First-principles data

Task: estimate the PBEsol result for MgZrNi$_2$ (P4/mmm).
Answer: elastic constant C13 63.84 GPa, elastic constant C33 143.7 GPa, elastic constant C44 46.72 GPa, Drude plasma energy (mean over directions) 5.303 eV, Drude plasma energy (in the basal plane) 5.227 eV and Drude plasma energy (along c) 5.451 eV

Q: What does TASK give for BeHgZnTe$_3$ (Imm2)?
A: The mean electron effective mass is 0.15 m_e.

Q: What does SOGGA give for Hf$_3$Ti$_3$Mo$_2$WCu$_3$ (Imm2)?
A: The density of states within about 0.4 eV of the Fermi level is 0.732 states/eV per atom and the energy of mixing from HfTiMoCu and HfTiWCu in the F-43m structure is -0.997 meV/atom.

Task: estimate the HSE03 result for CdSc$_2$S$_4$ (P$\bar{4}$2m) (remark: without LO-TO splitting).
Answer: highest zone-center phonon frequency 346 cm-1

Task: estimate the SevenNet-l3i5 (machine-learned potential) result for Nb$_5$Mo$_3$ (P4/mmm) (ε$_{biax}$ = +2% in the (100) plane).
Answer: lowest optical phonon at the zone centre (negative if imaginary) 44.51 cm⁻¹

Q: What does G0W0+BSE give for Cs3TlF4 (R3m) (+2% biaxial strain in the (0001) plane)?
A: The binding energy of the lowest direct exciton is 1.643 eV, the energy of the lowest bright exciton is 5.678 eV and the refractive index at 589 nm with excitons is 1.653.

Task: estimate the HSE06 result for cotunnite-type zirconia.
Answer: calculated smallest direct gap 4.458 eV
Experimentally, ZrO2 (monoclinic, P21/c) has a smallest direct gap of 5.3 eV (electron energy loss spectroscopy).

Task: estimate the PBEsol result for Fr$_2$ZnF$_5$ (P4/mmm) (+1% axial strain in the [110] direction) (remark: without LO-TO splitting).
Answer: highest zone-center phonon frequency 452 cm-1

Task: estimate the HSE06 result for Pb$_2$SeTe (C2/m).
Answer: formation energy -0.52 eV/atom

Task: estimate the HSE06 result for Sn3GeSe4 (Cm) (at 0.5 GPa).
Answer: calculated smallest direct gap 1.336 eV

Task: estimate the r²SCAN result for Cr$_2$Pt$_3$ (I4/mmm) (remark: doubtful: it relaxed to a cell whose proportions differ from the given one's by over 8%).
Answer: density of states within about 0.2 eV of the Fermi level 0.941 states/eV per atom, spin polarisation near the Fermi level 66.67 %, shear modulus (Hill average) 81.98 GPa, Young's modulus (Hill average) 216.5 GPa, elastic constant C11 294.2 GPa and elastic constant C12 141.2 GPa

Q: What does PBEsol give for RbNaS (P4/nmm) (+0.5% axial strain in the [001] direction)?
A: The mean transverse strain is -0.173 %.

Q: What does BEEF-vdW give for Sr2AuNi2 (Immm)?
A: The density of states within about 0.2 eV of the Fermi level is 0.503 states/eV per atom.

Task: estimate the HSE06 result for Sc$_2$SnP (R$\bar{3}$m).
Answer: lowest optical phonon at the zone centre (negative if imaginary) 104.3 cm⁻¹

Task: estimate the r2SCAN-L result for Fe2NiSi (F-43m).
Answer: volume 11.2 Å³/atom

Task: estimate the HSE06 result for CrB-type YGe (Cmcm) (-1.6% biaxial strain in the (001) plane).
Answer: volume 22.1 Å³/atom